First-principles data

r2SCAN meta-GGA gives KNa₂O₄V in I4̄2m, no. 121 (at 5 GPa) (remark: without LO-TO splitting) a highest-frequency Γ mode without LO–TO splitting of 851 cm^-1. r2SCAN meta-GGA predicts that NiCo2Si2 in P3m1 has a formation enthalpy of -0.3 eV per atom. PET-MAD-S 1.6 (machine-learned potential) predicts that CaMgSe2 in P4/mmm (remark: without LO-TO splitting) has a highest-frequency Γ mode without LO–TO splitting of 240 cm^-1. PET-OMAD-S+D3(BJ) (machine-learned potential) predicts that CsKNa2S2 in P4mm has an incompressibility of 28 GPa. r2SCAN+D3(BJ) predicts that Ta2Mo2S7Se in P3m1 has a density of states N(E) averaged over approximately E_F ± 0.4 eV of 0.327 states/eV per atom. optB88-vdW gives SnNI in P4/nmm a mean atomic volume of 24 Å^3/atom. r2SCAN+rVV10 predicts that dibarium stannate in Pbam, no. 55 has a hole eff. mass (directional harmonic avg.) of 1.676 m0. r2SCAN meta-GGA gives Hf₃N₄Nb in Pmm2, no. 25 a density of states N(E) averaged over approximately E_F ± 0.2 eV of 0.585 states/eV per atom. SOGGA predicts that AlCaYZn in P4mm, no. 99 has a density of states N(E) averaged over approximately E_F ± 0.2 eV of 0.587 states/eV per atom and a mean carrier speed at the Fermi energy of 3.713 10⁵ m/s. DFT (PBEsol) predicts that YGaAl3N5 in Imm2 (+1% biaxial strain in the (100) plane) has a static dielectric constant ε_0 of 11. r2SCAN+rVV10 gives Ba₂Cd₂Cu₂S₅ in C2/m, no. 12 (+2% strain along the [001] axis, no transverse cell relaxation) a calculated E_g of 1.5 eV. Measurements on unstrained Ba2Cd2Cu2S5 (C2/m) find a band gap of 2.21 eV (UV-vis diffuse reflectance). PET-OMat-S (machine-learned potential) gives AlIn₂O₆Sc in R3̄, no. 148 (remark: without LO-TO splitting) a highest-frequency Γ mode without LO–TO splitting of 644 cm^-1. r2SCAN meta-GGA gives ordered In₀.₄Al₀.₆Sb in R3̄m, no. 166 a mean atomic volume of 25 Å^3/atom. vdW-DF-C09 gives InZr₂ in P6₃/mmc, no. 194 a softest optical mode frequency at q = 0 (negative if unstable) of 62.56 cm^-1. rSCAN predicts that Au₃Cd₂Si in R3̄m, no. 166 (remark: doubtful: it includes the strain energy of another functional's geometry) has a formation enthalpy of 0.0 eV per atom. DFT (PBEsol) gives Mn₄S₂Te₃Zn in R3m, no. 160 (keeping the ZnCd₄S₂Te₃ lattice) a net spin moment of 2.0 μB/atom. DSH predicts that P2O3 in Fdd2 has a calculated direct band gap of 7.422 eV. SevenNet-l3i5 (machine-learned potential) gives CoGeTa in P6₃mc, no. 186 a formation enthalpy of -0.4 eV per atom. r2SCAN meta-GGA predicts that BeCdS₄Zn₂ in Cm, no. 8 has a hole eff. mass (directional harmonic avg.) of 0.504 m0. PET-OMAD-S (machine-learned potential) predicts that HfZrC in P3m1 has a mean atomic volume of 17 Å^3/atom. rVV10 gives WSnS2Se2 in P-3m1 (on the lattice of VSnS2Se2) a density of states N(E) averaged over approximately E_F ± 0.2 eV of 0.316 states/eV per atom. HISS predicts that CuGe2As3 in Cc has a mean atomic volume of 22 Å^3/atom. DFT (PBEsol) gives AlC₂Nb₂ in Immm, no. 71 (keeping the ZrNb₂C₂ lattice) a calculated E_g of 0.0 eV. HSE06 hybrid DFT predicts that Ir2InPb in P4/mmm (on the lattice of Ir2InGa) has a softest optical mode frequency at q = 0 (negative if unstable) of 99.37 cm^-1. DFT (PBEsol) predicts that Ba₃Nb₂O₉Sr in P3̄m1, no. 164 ((101̄0) plane strained biaxially by -1.5%) has a calculated direct band gap of 3.079 eV. r2SCAN meta-GGA gives beryllium monoxide in P4₂/mnm, no. 136 (ε_[110] = +1%, uniaxial) (remark: without LO-TO splitting) a highest-frequency Γ mode without LO–TO splitting of 994 cm^-1. Experiment gives unstrained BeO (bromellite, P63mc) a highest zone-centre phonon of 1097 cm⁻¹ (Raman). DFT (PBEsol) predicts that Pd3Ag in Pm-3m (-1.5% biaxial strain in the (001) plane) (remark: doubtful) has a mean carrier speed at the Fermi energy of 3.122 10⁵ m/s. PET-MAD-S 1.6 (machine-learned potential) predicts that I₃K₂Na in I4/mmm, no. 139 has a mean atomic volume of 41 Å^3/atom. B3LYP predicts that Ag₂GaGeInO₆ in C2, no. 5 has a polycrystalline transverse sound velocity of 2.440 km/s and a Debye temperature from elastic constants of 337.4 K. DFT (PBEsol) predicts that CaAu2Sn2 in I4/mmm (remark: without LO-TO splitting) has a highest-frequency Γ mode without LO–TO splitting of 194 cm^-1. WC predicts that RhCu3 in Pmmm (on the lattice of AuCu3) has a density of states N(E) averaged over approximately E_F ± 0.2 eV of 0.961 states/eV per atom, a mean carrier speed at the Fermi energy of 2.942 10⁵ m/s, a spin polarization near the Fermi level of -14.42 % and a largest atomic spin magnetic moment of 0.286 μ_B. DFT (PBEsol) gives AlH₆NaRb₂ in Fm3̄m, no. 225 a mean clamped-ion dielectric constant of 3.496, an orientationally averaged refractive index in the long-wavelength limit of 1.870 and a double refraction (n_e − n_o) of 0.000.